Ca2AgZn2P3 (P63/mmc) by r²SCAN → magnetic moment 0.0 μB/atom
La3Lu4Th4 (I4/mmm) by r²SCAN → volume 32 Å³/atom
HfCo3B (Pm-3m) by r²SCAN → shear modulus 108 GPa, Young's modulus 276 GPa
ordered K0.5Na0.5YSe2 (R-3m) by HSE → calculated band gap 2.7 eV
Pt2BeAl2 (P-3m1) by r²SCAN → formation energy -0.9 eV/atom
ordered Rb0.5Na0.5TaO3 (Fm-3m) by r²SCAN → magnetic moment 0.0 μB/atom
AgInS2 (Pna21) by DD-r2SCANH with spin-orbit coupling → calculated band gap 1.9 eV [experiment: band gap 1.96 eV (orthorhombic, single crystal)]
ScMnSb (P4/nmm) by r²SCAN → largest atomic moment 3.65 μB, magnetisation 0.62 T, size of the spin polarisation at Fermi level 39 %, lead of parallel spins over the best other order 27 meV per magnetic atom
CoB2O3F2 (R32) by r2SCAN+U+rVV10 → largest atomic moment 2.56 μB, magnetisation 0.00 T, lead of parallel spins over the best other order -7 meV per magnetic atom
θ-Al2O3 (C2/m) by HSE → calculated least direct gap 6.88 eV [experiment: Al2O3 (R-3c): band gap 8.8 eV]
Ca3Y4Te9 (R-3m) by r2SCAN+rVV10 → density 5.02 g/cm³, energy above competing phases 47 meV/atom, cohesive energy 4.64 eV/atom
YbPtP (P-6m2) by r²SCAN → calculated band gap 0.0 eV
Ta3Cr3BeP2 (P-62m) by r²SCAN → density 10.98 g/cm³, energy above competing phases 60 meV/atom, cohesive energy 5.48 eV/atom, states at Fermi level 0.51 per eV per atom
ScAlC (Cmcm) by r²SCAN → bulk modulus 120 GPa
MnRuO4 (I41md) by r2SCAN+U (remark: the magnetic order is undecided) → size of the spin polarisation at Fermi level 0.0 %
BaGe6 (R-3c), compare: mixture by DFT-LDA → volume in LDA 23.88 Å³ per atom, formation energy in LDA -0.148 eV per atom [experiment: BaGe6 (Cmcm): volume 22.73 Å³/atom (293 K, diffraction)]